First-principles data

Calculations on ordered Cd1.5Zn1.5OTe2 (Cm, monoclinic) with DFT (r2SCAN) yield a ΔH_f of -0.59 eV per atom.
Calculations on Ga2Te5 (I4/m) (+3.6% shear strain between [001] and [110]) with DFT-PBEsol yield a softest optical mode frequency at q = 0 (negative if unstable) of 60.11 cm-1.
With rVV10, we obtain for Hf2SnS2Se4 (P3m1, trigonal) (-2% axial strain in the [11-20] direction) an atomic volume of 24.9 Å³ per atom.
With DFT-PBEsol, we obtain for Pt2CoAl3 (P4/mmm) (remark: without LO-TO splitting) a highest optical phonon frequency at Γ of 353 cm-1.
Calculations on ordered NaBa0.5Sr0.5As (P-4m2, tetragonal) with DFT (r2SCAN) yield an atomic volume of 33.0 Å³ per atom.
Calculations on ordered BiSbS0.5Se0.5Te2 (Cm, monoclinic) with r2SCAN+D3(BJ) yield a ρ of 6.820 g/cc, a mean nearest-neighbour distance of 2.907 Å, a cell parameter a of 20.25 Å, a lattice constant b of 4.237 Å, a lattice parameter c of 7.340 Å and an angle β between the conventional lattice vectors a and c of 97.22 °.
With r2SCAN0, we obtain for ordered Cs1.5Rb0.5AuP (Pm, monoclinic) (+3% biaxial (001) strain at constant perpendicular cell length) a computed E_g of 2.26 eV.
Calculations on Ag2Pb2Se3 (C2/m) with DD-PBE0 yield a computed smallest direct gap of 0.884 eV.
With N12, we obtain for BaPd2Al (Pmmn, orthorhombic) a ΔH_f of -0.63 eV per atom.
Calculations on C2H3AgClN (P21/m) with r2SCAN+D3(BJ) yield a ρ of 2.901 g/cc, a mean nearest-neighbour distance of 1.386 Å, a cell parameter a of 3.768 Å, a lattice constant b of 6.218 Å, a lattice parameter c of 9.073 Å and an angle β between the conventional lattice vectors a and c of 96.82 °.
With PET-OMat-S (machine-learned potential), we obtain for NbPd5Zn (P4/mmm, tetragonal) (remark: without LO-TO splitting) a highest optical phonon frequency at Γ of 232 cm-1.
With DFT (r2SCAN), we obtain for B3AlP2Sb2 (P3m1, trigonal) a computed E_g of 0.20 eV.
With DD-RSH-CAM, we obtain for yttrium niobate (F-43m, cubic) a computed E_g of 9.05 eV. Experiment gives YNbO4 (monoclinic fergusonite, C2/c) a band gap of 4.56 eV (powder, 300 K, diffuse reflectance).
Calculations on ordered Mg0.4Cd0.6S0.2Se0.8 (Imm2, orthorhombic) with vdW-DF2 yield a harmonic mean of the directional hole effective masses of 0.747 m_e.
Calculations on TiV3C2 (P3m1) with WC yield a density of states within about 0.2 eV of the Fermi energy of 0.817 states/eV per atom.
With DFT-PBEsol, we obtain for Co2Ni3Ag (P4/mmm, tetragonal) (-1.5% (001) biaxial strain) a density of states within about 0.2 eV of the Fermi energy of 0.972 states/eV per atom, a spin polarisation near the Fermi level of -69.02 %, a maximum atom-resolved spin moment of 1.719 μB, a strain energy of 3.741 meV atom⁻¹ and a direction-averaged in-plane stress σ_ip (positive for tension) of -3.836 GPa.
Calculations on CaSF (C2/m, monoclinic) (using the BaSF cell parameters) with hybrid DFT (HSE06) (remark: without LO-TO splitting) yield a highest optical phonon frequency at Γ of 499 cm-1.
With TM, we obtain for RbNaMgO2 (C2/c, monoclinic) (+3% (001) biaxial strain) an atomic volume of 16.5 Å³ per atom.
Calculations on Ta2Si3C5 (P3m1, trigonal) (-2.25% [0001] uniaxial strain, lateral dimensions fixed) with SevenNet-l3i5 (machine-learned potential) yield a strain energy of 7.062 meV atom⁻¹ and a uniaxial stress (tension positive) of -8.639 GPa.
Calculations on body-centered cubic vanadium (+0.75% axial strain in the [111] direction) with MEAM (force field) yield a strain energy of 0.304 meV atom⁻¹ and a uniaxial stress (tension positive) of 0.935 GPa.
With evGW0@PBEsol, we obtain for SrMg2Ti2O7 (Imm2) (at 12 GPa) a computed smallest direct gap of 5.050 eV.
Calculations on Zn2Cd4SeTe5 (P3m1, trigonal) with DFT (r2SCAN) yield a conduction-band effective mass of 0.10 m_e.
Calculations on Ta2W4Nb (R-3m) with SOGGA yield a ΔH_f of -0.07 eV per atom.
Calculations on ordered Mg0.25Zn0.75Se (Pm, monoclinic) with DFT-PBEsol yield a computed E_g of 1.45 eV.